tetragonal Ba1 Ca1 Te2 (P4/mmm) / DFT-r2SCAN (remark: doubtful: two programs disagree under PBEsol) / average lattice thermal conductivity at 300 K 2.281 W m-1 K-1 / κph(300 K) perpendicular to the c axis 2.369 W m-1 K-1 / lattice contribution to the c-axis thermal conductivity at 300 K 2.106 W m-1 K-1 / mean phonon thermal conductivity κph at 300 K, excluding phonon-isotope scattering 2.295 W m-1 K-1
BeTe (F-43m), +3.38% shear strain between [110] and [001] / PET-OMAD-S (machine-learned potential) / average lattice thermal conductivity at 300 K 83.76 W m-1 K-1 / mean phonon thermal conductivity κph at 300 K, excluding phonon-isotope scattering 157.5 W m-1 K-1
cubic B3 In1 N4 (P-43m), pressurized to 3 GPa / PET-OMat-S (machine-learned potential) / average lattice thermal conductivity at 300 K 9.944 W m-1 K-1 / mean phonon thermal conductivity κph at 300 K, excluding phonon-isotope scattering 10.02 W m-1 K-1
orthorhombic Ga1 N4 Sc3 (Cmmm) / PET-OMAD-S (machine-learned potential) / average lattice thermal conductivity at 300 K 6.333 W m-1 K-1 / mean phonon thermal conductivity κph at 300 K, excluding phonon-isotope scattering 6.343 W m-1 K-1
orthorhombic Se1 Te1 Zn2 (Pmc2₁) / PET-OMat-S (machine-learned potential) (remark: doubtful) / average lattice thermal conductivity at 300 K 8.106 W m-1 K-1 / mean phonon thermal conductivity κph at 300 K, excluding phonon-isotope scattering 8.382 W m-1 K-1
cubic Al4 Cd1 Mg1 O8 (F-43m) / DFT-r2SCAN (remark: doubtful) / average lattice thermal conductivity at 300 K 12.13 W m-1 K-1 / mean phonon thermal conductivity κph at 300 K, excluding phonon-isotope scattering 12.32 W m-1 K-1
orthorhombic Ge1 O8 Sn3 (Pmmm) / PET-OMat-S (machine-learned potential) / average lattice thermal conductivity at 300 K 16.24 W m-1 K-1 / mean phonon thermal conductivity κph at 300 K, excluding phonon-isotope scattering 16.75 W m-1 K-1
FeOCl-type hafnium nitride chloride / PET-OMAD-S+D3(BJ) (machine-learned potential) / average lattice thermal conductivity at 300 K 11.81 W m-1 K-1 / mean phonon thermal conductivity κph at 300 K, excluding phonon-isotope scattering 12.05 W m-1 K-1
cubic Cd1 Mg3 S4 (P-43m), -0.75% strain applied along the [001] axis / PET-OMAD-S (machine-learned potential) / average lattice thermal conductivity at 300 K 8.389 W m-1 K-1 / κph(300 K) perpendicular to the c axis 8.361 W m-1 K-1 / lattice contribution to the c-axis thermal conductivity at 300 K 8.445 W m-1 K-1 / mean phonon thermal conductivity κph at 300 K, excluding phonon-isotope scattering 8.609 W m-1 K-1
rhombohedral Cd3 Mg2 S5 (R3m) / PET-MAD-S 1.6 (machine-learned potential) / average lattice thermal conductivity at 300 K 8.084 W m-1 K-1 / κph(300 K) perpendicular to the c axis 9.820 W m-1 K-1 / lattice contribution to the c-axis thermal conductivity at 300 K 4.612 W m-1 K-1 / mean phonon thermal conductivity κph at 300 K, excluding phonon-isotope scattering 8.370 W m-1 K-1
rhombohedral Hg2 Mg1 S4 Zn1 (R3m) / DFT-PBEsol (remark: doubtful) / average lattice thermal conductivity at 300 K 2.415 W m-1 K-1 / lattice contribution to the c-axis thermal conductivity at 300 K 1.183 W m-1 K-1 / mean phonon thermal conductivity κph at 300 K, excluding phonon-isotope scattering 2.457 W m-1 K-1
gallium antimonide, pressurized to 4.5 GPa / DFT-r2SCAN / average lattice thermal conductivity at 300 K 42.03 W m-1 K-1 / mean phonon thermal conductivity κph at 300 K, excluding phonon-isotope scattering 43.56 W m-1 K-1; vs experiment: GaSb (cubic, F-43m) at ambient pressure: thermal conductivity 0.33 W/(cm K), or 33 W/(m K) (300 K)
spinel CdIn2O4 (Fd-3m) / DFT-r2SCAN / average lattice thermal conductivity at 300 K 16.52 W m-1 K-1 / mean phonon thermal conductivity κph at 300 K, excluding phonon-isotope scattering 16.65 W m-1 K-1
tetragonal Al5 As1 Sb4 (I-4), pressurized to 1 GPa / PET-OMat-S+D3(BJ) (machine-learned potential) / average lattice thermal conductivity at 300 K 28.20 W m-1 K-1 / κph(300 K) perpendicular to the c axis 28.68 W m-1 K-1 / lattice contribution to the c-axis thermal conductivity at 300 K 27.23 W m-1 K-1 / mean phonon thermal conductivity κph at 300 K, excluding phonon-isotope scattering 28.62 W m-1 K-1
orthorhombic Al2 As3 Ga1 (Imm2), pressurized to 1 GPa / PET-OMat-S (machine-learned potential) / average lattice thermal conductivity at 300 K 39.38 W m-1 K-1 / mean phonon thermal conductivity κph at 300 K, excluding phonon-isotope scattering 39.82 W m-1 K-1
CuAu-ordered copper indium diselenide, (001) in-plane biaxial strain of -3% / DFT-r2SCAN / average lattice thermal conductivity at 300 K 7.650 W m-1 K-1 / κph(300 K) perpendicular to the c axis 7.852 W m-1 K-1 / lattice contribution to the c-axis thermal conductivity at 300 K 7.245 W m-1 K-1 / mean phonon thermal conductivity κph at 300 K, excluding phonon-isotope scattering 7.717 W m-1 K-1; vs experiment: unstrained CuInSe2 (I-42d): thermal conductivity 3.7 W/(m K) (298 K), thermal conductivity 0.086 W/(cm K) (273 K); unstrained CuInSe2 (chalcopyrite, I-42d): thermal conductivity 3.7 W/(m K) (300 K)
rhombohedral Cd1 Hg3 Mg1 Te5 (R3m) / DFT-PBEsol (remark: doubtful) / average lattice thermal conductivity at 300 K 1.515 W m-1 K-1 / κph(300 K) perpendicular to the c axis 1.773 W m-1 K-1 / lattice contribution to the c-axis thermal conductivity at 300 K 0.999 W m-1 K-1 / mean phonon thermal conductivity κph at 300 K, excluding phonon-isotope scattering 1.524 W m-1 K-1
trigonal Al2 C2 Ca1 (P-3m1) / DFT-r2SCAN / average lattice thermal conductivity at 300 K 30.41 W m-1 K-1 / κph(300 K) perpendicular to the c axis 35.58 W m-1 K-1 / lattice contribution to the c-axis thermal conductivity at 300 K 20.08 W m-1 K-1 / mean phonon thermal conductivity κph at 300 K, excluding phonon-isotope scattering 31.39 W m-1 K-1
tetragonal O4 Si1 Sn1 (P-42₁m) / DFT-r2SCAN (remark: doubtful: two programs disagree under PBEsol) / average lattice thermal conductivity at 300 K 15.32 W m-1 K-1 / κph(300 K) perpendicular to the c axis 13.64 W m-1 K-1 / mean phonon thermal conductivity κph at 300 K, excluding phonon-isotope scattering 15.71 W m-1 K-1
gallium nitride / DFT-PBEsol / average lattice thermal conductivity at 300 K 220.6 W m-1 K-1 / κph(300 K) perpendicular to the c axis 222.1 W m-1 K-1 / lattice contribution to the c-axis thermal conductivity at 300 K 217.6 W m-1 K-1 / mean phonon thermal conductivity κph at 300 K, excluding phonon-isotope scattering 296.9 W m-1 K-1; vs experiment: thermal conductivity 2.2 W/(cm K) (wurtzite, 300 K), thermal conductivity 2 W/(cm K) (single crystal, 1e+18 carriers per cm³, in the basal plane, 298 K, n-type, laser flash), thermal conductivity 2 W/(cm K), or 200 W/(m K) (single crystal, 1e+18 carriers per cm³, along c, 298 K, n-type, laser flash)
Ta2O5 (Pmmn), -3% biaxial strain in the (001) plane / DFT-PBEsol (remark: doubtful) / average lattice thermal conductivity at 300 K 4.686 W m-1 K-1 / mean phonon thermal conductivity κph at 300 K, excluding phonon-isotope scattering 4.690 W m-1 K-1; vs experiment: Ta2O5 (phase not stated): thermal conductivity 0.12 W/(m K) (cross-plane, 0.5-2.0 um sputtered film on silicon)
rhombohedral Al1 P1 Si1 (R3m) / PET-MAD-S 1.6 (machine-learned potential) / average lattice thermal conductivity at 300 K 87.80 W m-1 K-1 / κph(300 K) perpendicular to the c axis 94.97 W m-1 K-1 / lattice contribution to the c-axis thermal conductivity at 300 K 73.46 W m-1 K-1 / mean phonon thermal conductivity κph at 300 K, excluding phonon-isotope scattering 89.34 W m-1 K-1
cubic magnesium sulfide (F-43m) / PET-OMat-S+D3(BJ) (machine-learned potential) / average lattice thermal conductivity at 300 K 32.98 W m-1 K-1 / mean phonon thermal conductivity κph at 300 K, excluding phonon-isotope scattering 34.39 W m-1 K-1
příbramite (CuSbSe2) (Pnma) / PET-OMAD-S (machine-learned potential) / average lattice thermal conductivity at 300 K 1.314 W m-1 K-1 / mean phonon thermal conductivity κph at 300 K, excluding phonon-isotope scattering 1.317 W m-1 K-1; vs experiment: thermal conductivity 1.49 W/(m K) (300 K)